Formula	Space group	Case	Method	Result	measured
In3GaSe4	R3m	-	HSE06+D3(BJ)	conduction-band effective mass 0.12 m_e	-
B1 Pd3	P6₃22	-	SCAN	volume per atom 13.1 Å3/atom	B1 Pd3 (Pnma): volume = 12.49 Å³/atom (diffraction)
Rb2PtF4Cl2	I4/mmm	on the lattice of Cs2PtF4Cl2	r2SCAN	mean distance to the closest neighbouring atom 2.334 Å; mean distance d_avg of the 12 nearest atoms from the Rb site 3.372 Å	-
Ba1 O3 Ti1	P2₁/m	-	PET-MAD-S 1.6 (machine-learned potential)	lattice thermal conductivity (κxx + κyy + κzz)/3 at room temperature 2.352 W/m-K; mean phonon thermal conductivity κph at room temperature, excluding phonon-isotope scattering 2.357 W/m-K	Ba1 O3 Ti1 (P4mm): thermal conductivity = 3 W/(m K) (ceramic)
Ir2 La1 Zr2	I4/mmm	pressurized to 1 GPa	PET-MAD-S 1.6 (machine-learned potential)	volume per atom 22.6 Å3/atom	-
B3P2Sb	P3m1	+0.5% biaxial strain in the (0001) plane	r2SCAN	a 3.400 Å; lattice constant c 8.311 Å; mass density 4.314 g cm⁻³; mean distance to the closest neighbouring atom 1.997 Å; shortest P nearest-neighbour distance 1.921 Å; maximum distance from P to its first-shell neighbors 2.062 Å	-
P1 Ta1	I4₁md	under biaxial strain of +0.8% in the (001) plane	HSE06	calculated energy band gap 0.00 eV	unstrained P1 Ta1 (I41md): band gap = 0 eV (metallic, no gap)
GaAsS4	I-4	-	PET-MAD-S 1.6+D3(BJ) (machine-learned potential)	lowest optical-branch frequency at the BZ center (negative for an imaginary mode) 99.90 cm-1; lattice thermal conductivity (κxx + κyy + κzz)/3 at room temperature 5.800 W/m-K; lattice contribution to the thermal conductivity normal to the c axis at room temperature 4.884 W/m-K; c-axis κ_lat at room temperature 7.631 W/m-K; mean phonon thermal conductivity κph at room temperature, excluding phonon-isotope scattering 5.851 W/m-K	-
Ga2 Se1 Si1	I-42d	under biaxial strain of +0.5% in the (100) plane	HSE06	calculated energy band gap 1.71 eV	-
orthorhombic InVO₄	-	under biaxial strain of -1.5% in the (100) plane	PET-MAD-S 1.6+D3(BJ) (machine-learned potential)	energy difference ΔE with respect to the unstrained lattice 2.387 meV per atom; mean in-plane stress (negative in compression) -1.877 GPa	-
chalcopyrite BeGeAs₂	-	-	LDA	volume per atom 19.2 Å3/atom	-
Cd2 Mg1 S2 Se1	I-4m2	-	PBEsol	arithmetic mean of the Voigt and Reuss shear moduli 16.89 GPa; polycrystalline Young's modulus (Hill) 46.12 GPa; C11 86.79 GPa; C12 36.73 GPa; C13 50.70 GPa	-